{"formula": "Ga12O17", "sg": "P-1", "xc": "r²SCAN", "bulk modulus [GPa]": 168}
{"formula": "EuCu6HfSb6F42", "sg": "R-3", "xc": "r²SCAN", "remark": "the magnetic order is undecided", "max. atomic moment [μ_B]": 6.49, "net magnetization [T]": 0.09, "lowest energy among non-FM spin configurations, referenced to FM [meV per magnetic atom]": 0.0}
{"formula": "Li3CuCl4", "sg": "Pmn21", "xc": "HSE", "theoretical band gap E_g [eV]": 4.67}
{"formula": "Cs3BiS4", "sg": "Pnma", "xc": "r²SCAN", "V/N [Å3/atom]": 38.3}
{"formula": "Zr2InC MAX phase", "xc": "GGA-PBEsol", "crystal density [g/cc]": 7.17, "E_compound − E_competing phases [meV atom⁻¹]": -43, "DOS at E_F [per eV per atom]": 0.27, "expt.": "density 7.1 g/cm³"}
{"formula": "MgP4O11", "sg": "P-1", "xc": "HSE", "theoretical minimum direct band gap [eV]": 7.43}
{"formula": "Sb2TeSe2", "sg": "R-3m", "case": "(0001)-oriented surface", "xc": "r2SCAN+rVV10", "specific surface energy [J m-2]": 0.16}
{"formula": "tetragonal NbRu", "xc": "r²SCAN", "formation enthalpy [eV atom⁻¹]": -0.23}
{"formula": "Sc2Ti3B2C4", "sg": "P6_3/mmc", "case": "(10-10)-oriented surface", "xc": "r²SCAN", "E_vac − E_F [eV]": 3.64}
{"formula": "AgI", "sg": "Pnma", "xc": "HSE06+D3", "V/N [Å3/atom]": 28.7, "expt.": "AgI (P6mm): volume 34.45 Å³/atom (diffraction)"}
{"formula": "AcPd5Si", "sg": "P4/mmm", "xc": "r²SCAN", "crystal density [g/cc]": 10.47, "E_compound − E_competing phases [meV atom⁻¹]": 80, "cohesive energy [eV atom⁻¹]": 4.79, "DOS at E_F [per eV per atom]": 0.17}
{"formula": "TlYW2O8", "sg": "C2/c", "xc": "r2SCAN+rVV10", "V/N [Å3/atom]": 13.1}
{"formula": "MgCd2ZnSe4", "sg": "I-4", "xc": "r²SCAN", "magnetization M [μB/atom]": 0.00}
{"formula": "ThTaMoO6", "sg": "Pc", "xc": "r2SCAN+U+rVV10", "crystal density [g/cc]": 8.17}
{"formula": "TiRhPtAl7", "sg": "I4mm", "xc": "r²SCAN", "crystal density [g/cc]": 5.44, "E_compound − E_competing phases [meV atom⁻¹]": 24, "cohesive energy [eV atom⁻¹]": 4.80, "DOS at E_F [per eV per atom]": 0.27}
{"formula": "InAlGe2Se2", "sg": "R3m", "case": "(0001) surface, against: TiO2", "xc": "HSE06, as a correction to r2SCAN+rVV10", "remark": "from the mean of two unlike faces", "HSE06 ionization potential [eV]": 5.29, "HSE06 electron affinity [eV]": 4.00}
{"formula": "ThNiRhGa2", "sg": "P4/nmm", "xc": "r²SCAN", "theoretical band gap E_g [eV]": 0.00}
{"formula": "Nb3V2Ge3C", "sg": "P6_3/mcm", "case": "(11-22)-oriented surface", "xc": "r2SCAN+rVV10", "E_vac − E_F [eV]": 4.35}
{"formula": "Sc15Zr21B4C36", "sg": "Cm", "xc": "r²SCAN", "magnetization M [μB/atom]": 0.00}
{"formula": "Pt7Ge", "sg": "Fm-3m", "case": "(110)-oriented surface", "xc": "r²SCAN", "specific surface energy [J m-2]": 1.60}
{"formula": "Hf2Os3Ga2", "sg": "I4/mmm", "xc": "r²SCAN", "shear elastic modulus [GPa]": 136, "E-modulus [GPa]": 341}
{"formula": "Cu2CdSiSe2S2", "sg": "C2", "case": "P on the S site", "xc": "r2SCAN, against HSE06's band edges", "depth of the defect's deepest level from the nearer band edge [eV]": 0.53, "dopant acceptor ionization energy E_A − E_V [eV]": 0.53}
{"formula": "CrWO6", "sg": "P-1", "xc": "r2SCAN+U+rVV10", "bulk modulus [GPa]": 51}
{"formula": "SrZnO2", "sg": "Pnma", "xc": "r²SCAN", "V/N [Å3/atom]": 13.8, "expt.": "volume 13.90 Å³/atom (diffraction)"}